First-principles data

orthorhombic NaLi2Al3Sb2Te2Br2 (space group Pmc21, No. 26)
functional: DD-RSH-CAM with spin-orbit coupling
calculated excess of the smallest direct bandgap over the fundamental bandgap at the DD-RSH-CAM level: 0.04 eV

tetragonal W4OsSi10 (space group I4/m, No. 87)
functional: a learned potential, on a structure that the potential relaxed and DFT didn't
volume of the MLFF-optimized structure without DFT optimization: 13.31 Å^3/atom
MLIP formation energy (MLIP-relaxed structure, no DFT relaxation): -0.226 eV per atom
ML-potential decomposition energy (negative if stable, structure relaxed by the potential and not by DFT): 94 meV atom⁻¹

orthorhombic Tm2GeO5 (space group Pnma, No. 62)
functional: r2SCAN
bulk modulus B0: 165 GPa

Ti2CO (space group R-3m)
functional: r2SCAN
net spin moment: 0.00 μ_B/atom

orthorhombic antiperovskite Ba3GeO
functional: the study of doping limits (r2SCAN, against HSE06's band edges)
p-type doping limit above the VBM: -0.38 eV

tetragonal Na5Bi4S9 (space group I4/mmm, No. 139), (112) slab
functional: r2SCAN+rVV10
E_vac − EF: 5.01 eV

orthorhombic VP2O7 (space group Fdd2, No. 43)
functional: HSE06
calculated minimum direct band gap: 4.25 eV

rhombohedral HgAl4 (space group R-3m, No. 166), (0001) slab
functional: r2SCAN
E_vac − EF: 4.00 eV

LaYO3 (space group C2), (10-1) surface
functional: r2SCAN
specific surface energy: 1.43 J/m2

tetragonal Ni2GaAl (space group P4/mmm, No. 123)
functional: PBEsol
G: 64 GPa
E: 171 GPa

TcSi23O48 (space group C2)
functional: HSE06
calculated energy band gap: 2.85 eV

C40 TaSi2 (space group P6422)
functional: r2SCAN
bulk modulus B0: 196 GPa
observed: bulk modulus 192.5 GPa (295 K, resonant ultrasound spectroscopy)